{"compound": "Sc(BH4)3", "space_group": "Fm-3c", "method": "r²SCANh", "calculated lowest direct bandgap [eV]": 4.76, "density [g/cm³]": 1.05, "signed distance to the hull of all other phases (positive above) [meV per atom]": -47}
{"compound": "hafnium ditelluride", "space_group": "P6_3mc", "method": "r²SCAN+rVV10", "density [g/cm³]": 7.66, "signed distance to the hull of all other phases (positive above) [meV per atom]": 7, "E_coh per atom [eV/atom]": 4.87, "DOS at the Fermi level [per eV per atom]": 0.14}
{"compound": "rock-salt lanthanum arsenide", "method": "r²SCAN+rVV10", "formation energy per atom [eV/atom]": -1.83, "lab value": "formation enthalpy = -73 kcal/mol (NaCl structure)"}
{"compound": "Ti2RuO7", "space_group": "P2_1/c", "method": "r²SCAN+rVV10", "largest local moment [μ_B]": 0.97, "J_s [T]": 0.00, "absolute DOS spin polarization at E_F [%]": 0.00, "energy advantage of parallel spin alignment over the best alternative arrangement [meV per magnetic atom]": -145}
{"compound": "BaSc2Sn3", "space_group": "P-1", "method": "r²SCAN", "remark": "the magnetic order is undecided", "largest local moment [μ_B]": 0.14, "J_s [T]": 0.00, "absolute DOS spin polarization at E_F [%]": 0.00, "energy advantage of parallel spin alignment over the best alternative arrangement [meV per magnetic atom]": 0.0}
{"compound": "FeScTaO5", "space_group": "Cc", "method": "r²SCAN+U", "net spin moment [μ_B/atom]": 0.00}
{"compound": "TlAgPb2Te2", "space_group": "P3m1", "method": "r²SCAN+rVV10", "net spin moment [μ_B/atom]": 0.00}
{"compound": "vanadium monotelluride", "space_group": "P6_3/mmc", "method": "HSE06", "calculated lowest direct bandgap [eV]": 1.35, "calculated E_gap with SO coupling [eV]": 1.21}
{"compound": "GdNbSiN4", "space_group": "P2_1/c", "method": "r²SCAN+rVV10", "formation energy per atom [eV/atom]": -1.35}
{"compound": "ordered Sc0.6In0.4N", "space_group": "R-3m", "method": "r²SCAN", "formation energy per atom [eV/atom]": -1.25}
{"compound": "BaFeN", "space_group": "Cmcm", "method": "r²SCAN", "density [g/cm³]": 5.03, "signed distance to the hull of all other phases (positive above) [meV per atom]": 93, "E_coh per atom [eV/atom]": 4.31}
{"compound": "CoSbO2(PO4)", "space_group": "Fddd", "method": "r²SCAN+U+rVV10", "largest local moment [μ_B]": 2.56, "J_s [T]": 0.00, "energy advantage of parallel spin alignment over the best alternative arrangement [meV per magnetic atom]": -3}
{"compound": "CaPdO2", "space_group": "C2/m", "method": "r²SCAN", "mean atomic volume [Å³/atom]": 13.1}
{"compound": "BiNi2TiO6", "space_group": "R-3", "method": "r²SCAN+U+rVV10", "formation energy per atom [eV/atom]": -1.77}
{"compound": "FeZrO4", "space_group": "I4/mcm", "method": "r²SCAN+U", "density [g/cm³]": 5.61, "signed distance to the hull of all other phases (positive above) [meV per atom]": 147}
{"compound": "InZrTaN4", "space_group": "P4_122", "method": "r²SCAN", "density [g/cm³]": 8.00, "E_coh per atom [eV/atom]": 6.03}
{"compound": "CuZnV2O6", "space_group": "P1", "method": "r²SCAN+U", "formation energy per atom [eV/atom]": -1.93}
{"compound": "TiWO5", "space_group": "P-1", "system": "no spin", "method": "r²SCAN+rVV10", "density [g/cm³]": 6.54, "E_coh per atom [eV/atom]": 6.70}
{"compound": "CPN3", "space_group": "P2_12_12_1", "method": "r²SCAN+rVV10", "mean atomic volume [Å³/atom]": 10.6}
{"compound": "Co2N", "space_group": "Cmmm", "system": "double counting: fixed, bands: pbesol, kelvin: 600", "method": "PBEsol+DMFT at 600 K with a fixed double counting, paramagnetic", "charge gap of the paramagnetic DMFT solution [eV]": 0.0, "DMFT mass enhancement": 2.54, "Sommerfeld coefficient γ per formula unit from DMFT [mJ/(mol K²)]": 36.7, "largest PM-state long-lived site magnetic moment along one axis calculated with DMFT [μ_B]": 0.84, "maximum DMFT instantaneous local moment √⟨m_z²⟩ [μ_B]": 1.63}
{"compound": "beryllium diphosphide", "space_group": "Pna2_1", "method": "r²SCAN+rVV10", "formation energy per atom [eV/atom]": -0.37}
{"compound": "Y4CoSi2", "space_group": "P-3", "method": "r²SCAN", "formation energy per atom [eV/atom]": -0.59}
{"compound": "cubic CaAuBi", "method": "r²SCAN+rVV10", "mean atomic volume [Å³/atom]": 27.0, "lab value": "volume = 26.80 Å³/atom (diffraction)"}
{"compound": "FeRhAl2", "space_group": "Pmmn", "method": "r²SCAN", "formation energy per atom [eV/atom]": -0.66}
{"compound": "YZr2Te3", "space_group": "Pmmn", "method": "r²SCAN+rVV10", "calculated energy gap [eV]": 0.00}
{"compound": "MnRhZrO5", "space_group": "P2_1/c", "method": "r²SCAN+U", "mean atomic volume [Å³/atom]": 10.9}
{"compound": "Bi2CrS4", "space_group": "C2/m", "method": "r²SCAN+rVV10", "remark": "the magnetic order is undecided", "net spin moment [μ_B/atom]": 0.57}
{"compound": "Zr2P4O11F6", "space_group": "P2_1/m", "method": "r²SCAN+rVV10", "mean atomic volume [Å³/atom]": 13.5}
{"compound": "RaAg2Au4", "space_group": "C2/m", "method": "r²SCAN", "mean atomic volume [Å³/atom]": 23.6}
{"compound": "Mn3B", "space_group": "P4_2/n", "method": "r²SCAN", "remark": "the magnetic order is undecided", "largest local moment [μ_B]": 2.90, "J_s [T]": 0.34, "absolute DOS spin polarization at E_F [%]": 4}
{"compound": "La2Ga2O3", "space_group": "P-3m1", "system": "no spin", "method": "r²SCAN", "mean atomic volume [Å³/atom]": 17.2}
{"compound": "Ca2TiSe4", "space_group": "Cm", "method": "r²SCAN", "density [g/cm³]": 4.08, "signed distance to the hull of all other phases (positive above) [meV per atom]": 59, "E_coh per atom [eV/atom]": 4.53, "DOS at the Fermi level [per eV per atom]": 0.12}